Simulation summary

Task: estimate the DFT-HSE06 result for trigonal Mg2 Pd3 Sb1 (space group P3̄m1, No. 164) (+1.2% biaxial strain in the (0001) plane) (remark: doubtful).
Answer: E_strained − E_unstrained 3.298 meV per atom

Task: estimate the DFT-PBEsol result for trigonal Cd1 Mg3 Se6 Zn2 (space group P3m1, No. 156).
Answer: bulk elastic modulus 53 GPa

Q: What does DFT-PBEsol give for monoclinic Ag1 Al4 Mg1 (space group C2/m, No. 12)?
A: The volume per atom is 17.1 Å3/atom.

Q: What does DFT-HSE06 give for cubic Rh1 Ta2 W1 (space group Fm3̄m, No. 225)?
A: The volume per atom is 16.2 Å3/atom.

Task: estimate the MACE-MPA-0 (machine-learned potential) result for hexagonal As1 Ni1 Ta1 (space group P6̄2m, No. 189).
Answer: VRH shear modulus G 64.33 GPa, Young's modulus E in the Hill approximation 174.2 GPa, c11 269.1 GPa, c12 147.9 GPa, c13 175.7 GPa and c33 253.8 GPa

Task: estimate the DFT-HSE06 result for Ca2ScNbO6 (space group Fm-3m).
Answer: calculated min. direct gap 4.335 eV

Q: What does r²SCAN+rVV10 give for rhombohedral Co3 Ge1 Ir1 Si3 (space group R3, No. 146)?
A: The ΔE_f is -0.40 eV per atom.

In experiments on NaScO2 (R-3m), the volume is 11.77 Å³/atom (diffraction).
Q: What does vdW-DF3-opt1 give for NaScO2 (space group I41/amd)?
A: The volume per atom is 11.2 Å3/atom.

Task: estimate the optPBE-vdW result for tetragonal Ba3 S7 Ti2 (space group I4/mmm, No. 139) (at 0.5 GPa).
Answer: average DOS within approximately ±0.4 eV of the Fermi level 0.257 states/eV per atom

Task: estimate the SCAN+rVV10 result for hexagonal Al1 C1 Mo1 Ta1 (space group P6̄m2, No. 187) (remark: doubtful: it includes the strain energy of another functional's geometry).
Answer: ΔE_f -0.35 eV per atom

Q: What does DFT-PBEsol give for AgBC4P2N2 (space group Cmm2) (remark: doubtful: the cell and its end members may not have kept one structure)?
A: The E_mix (ref. AgBC₄N₄ and AgBC₄P₄, both P4̄3m) is -33.81 meV per atom.

Task: estimate the DFT-HSE06 result for Sb3GaN2As2 (space group Amm2).
Answer: calculated bandgap energy 0.00 eV

Task: estimate the DFT-PBEsol result for tetragonal Au2 Ni1 O2 Se2 Sr2 (space group I4/mmm, No. 139).
Answer: volume per atom 17.2 Å3/atom

Experiment gives MgCl2 (R-3m) a volume of 21.88 Å³/atom (diffraction).
Q: What does rVV10 give for α-MgCl₂?
A: The volume per atom is 22.3 Å3/atom.

Task: estimate the PET-OMat-S (machine-learned potential) result for tetragonal Ag1 Mg2 Sc3 (space group P4/mmm, No. 123).
Answer: c44 43.32 GPa, polycrystalline Poisson's ratio ν (Hill average) 0.302, speed of sound (longitudinal, polycrystalline) 4.886 km/s, polycrystalline shear wave velocity 2.602 km/s and θ_D^el 308.3 K

Task: estimate the DFT-PBEsol result for orthorhombic Al2 Eu1 Ni1 Zn1 (space group Fmm2, No. 42).
Answer: unit-cell parameter a 5.787 Å, cell length b 5.806 Å, unit-cell edge length c 10.61 Å, crystal density 6.147 g/cm^3, average distance from each atom to its closest neighbor 2.535 Å and mean bond length at the Ni site for 5-fold coordination 2.398 Å

Q: What does SOGGA11 give for orthorhombic Ca1 Sc1 Zn4 (space group Pmmm, No. 47)?
A: The calculated bandgap energy is 0.00 eV.

Q: What does DFT (LDA) give for T′-phase La₂CuO₄ (-2.25% biaxial strain in the (100) plane, other dimensions held)?
A: The average DOS within approximately ±0.2 eV of the Fermi level is 0.205 states/eV per atom, the E_strained − E_unstrained is 15.20 meV per atom and the average in-plane normal stress (+ tensile, − compressive) is -8.292 GPa.

Q: What does DFT-r2SCAN give for trigonal Al2 As6 Ga3 Tl1 (space group P3m1, No. 156) (on the lattice of TlGa3Al2P6)?
A: The calculated min. direct gap is 0.511 eV.

Task: estimate the DFT (LDA) result for orthorhombic Ag1 Pt1 Sr6 (space group Amm2, No. 38).
Answer: volume per atom 35.3 Å3/atom

Q: What does PET-MAD-S 1.6 (machine-learned potential) give for trigonal Al3 As2 In1 Sb2 (space group P3m1, No. 156)?
A: The volume per atom is 27.4 Å3/atom.

Task: estimate the DFT-r2SCAN result for orthorhombic Co1 Pt3 Si8 (space group Cmmm, No. 65).
Answer: volume per atom 15.0 Å3/atom

Q: What does MACE-MPA-0 (machine-learned potential) give for trigonal Cd4 Hg1 Se6 Zn1 (space group P3m1, No. 156)?
A: The ΔE_f is -0.57 eV per atom.

Task: estimate the r²SCAN+D3(BJ) result for 1T-HfSe₂ (space group P3̄m1, No. 164) (-1% uniaxial strain along [0001]).
Answer: wavenumber of the lowest-lying optical phonon at the Brillouin zone centre (negative if imaginary) 107.2 cm^-1, Tr(κ_L)/3 at room temperature 9.211 W/m·K, phonon thermal conductivity perpendicular to the c-axis at room temperature 12.44 W/m·K, κ_L along the c axis at room temperature 2.761 W/m·K and average lattice thermal conductivity of the isotopically pure crystal at room temperature 9.313 W/m·K